First-principles data

Formula & Space group & System & experiment & Theory & Result \\
\hline
hexagonal scandium hafnium boride ScHf$_{2}$B$_{6}$ & P6/mmm & - & - & LDA & near-Fermi-level density of states (DOS, window half-width ≈ 0.2 eV) 0.151 states/eV per atom \\
AlB2-type calcium disilicide & - & at a pressure of 10 GPa & - & WC & near-Fermi-level density of states (DOS, window half-width ≈ 0.2 eV) 0.459 states/eV per atom; mean magnitude of the group velocity on the Fermi surface 6.331 10⁵ m/s \\
trigonal tantalum tungsten titanium carbide Ta$_{2}$WTi$_{2}$C$_{5}$ & P3m1 & - & - & WC & near-Fermi-level density of states (DOS, window half-width ≈ 0.2 eV) 0.587 states/eV per atom \\
orthorhombic titanium zinc germanide Ti$_{2}$ZnGe$_{3}$ & Amm2 & biaxial ε$_{∥}$ = -1%, (100) plane & - & r2SCAN+SOC & near-Fermi-level density of states (DOS, window half-width ≈ 0.2 eV) 0.471 states/eV per atom; strain energy per atom 2.013 meV per atom; average in-plane stress (tensile positive) -2.112 GPa \\
orthorhombic intermetallic TaNb$_{2}$W$_{2}$Ru & Cmmm & - & - & LDA & near-Fermi-level density of states (DOS, window half-width ≈ 0.2 eV) 0.827 states/eV per atom \\
cubic magnesium palladium telluride MgPdTe & F$\bar{4}$3m & - & - & MS2 & near-Fermi-level density of states (DOS, window half-width ≈ 0.2 eV) 0.082 states/eV per atom \\
hexagonal intermetallic Ta$_{4}$Cr$_{3}$ & P6/mmm & under uniaxial strain of +1.2% in the [0001] direction & - & HISS+SOC & near-Fermi-level density of states (DOS, window half-width ≈ 0.2 eV) 0.542 states/eV per atom; strain energy per atom 2.198 meV per atom; uniaxial stress σ (positive in tension) 4.118 GPa \\
orthorhombic copper silicide Cu$_{2}$Si & Immm & - & - & N12 & near-Fermi-level density of states (DOS, window half-width ≈ 0.2 eV) 0.269 states/eV per atom; mean magnitude of the group velocity on the Fermi surface 8.800 10⁵ m/s; total-energy difference E − E_P$\bar{6}$2m 19.48 meV per atom \\
orthorhombic La$_{3}$SbTe$_{2}$ & Immm & - & - & PBEsol & near-Fermi-level density of states (DOS, window half-width ≈ 0.2 eV) 0.553 states/eV per atom; polycrystalline shear modulus in the Voigt-Reuss-Hill approximation 29.36 GPa; E$_{Hill}$ 75.81 GPa; Poisson's ratio (Voigt–Reuss–Hill average) 0.291; polycrystalline longitudinal sound velocity 3.867 km s⁻¹; polycrystalline transverse sound velocity 2.099 km s⁻¹ \\
tetragonal iridium palladium silicide Ir$_{2}$PdSi$_{2}$ & P4/mbm & using the Co$_{2}$PdSi$_{2}$ cell parameters & - & GAM & near-Fermi-level density of states (DOS, window half-width ≈ 0.2 eV) 0.285 states/eV per atom \\
hexagonal Nb$_{2}$BAs & P6$_{3}$/mmc & - & - & LDA & near-Fermi-level density of states (DOS, window half-width ≈ 0.2 eV) 0.294 states/eV per atom \\
hexagonal zirconium nitride & P$\bar{6}$2m & biaxial ε$_{∥}$ = +2.4%, (0001) plane & - & r2SCAN+rVV10 & near-Fermi-level density of states (DOS, window half-width ≈ 0.2 eV) 0.657 states/eV per atom \\
hexagonal Mn$_{3}$Ge & - & under uniaxial strain of -2.25% in the [0001] direction & unstrained Mn3Ge (hexagonal, breathing kagome, P63/mmc): ordered moment 2.2 μB (for Mn, 10 K, polarized neutron diffraction) & LDA (VWN) & near-Fermi-level density of states (DOS, window half-width ≈ 0.2 eV) 1.502 states/eV per atom; spin polarisation in the vicinity of the Fermi level -19.80 %; maximum atom-resolved spin moment 2.050 μ_B \\
BaSbSi & P-6m2 & on the lattice of BaGeSi & - & sX-LDA & near-Fermi-level density of states (DOS, window half-width ≈ 0.2 eV) 0.493 states/eV per atom \\
hexagonal Zr$_{2}$CN & P6$_{3}$/mmc & - & - & HSE06 & near-Fermi-level density of states (DOS, window half-width ≈ 0.2 eV) 0.292 states/eV per atom \\
tetragonal vanadium digermanide & I4/mmm & - & - & MS2 & near-Fermi-level density of states (DOS, window half-width ≈ 0.2 eV) 0.414 states/eV per atom; mean magnitude of the group velocity on the Fermi surface 5.063 10⁵ m/s \\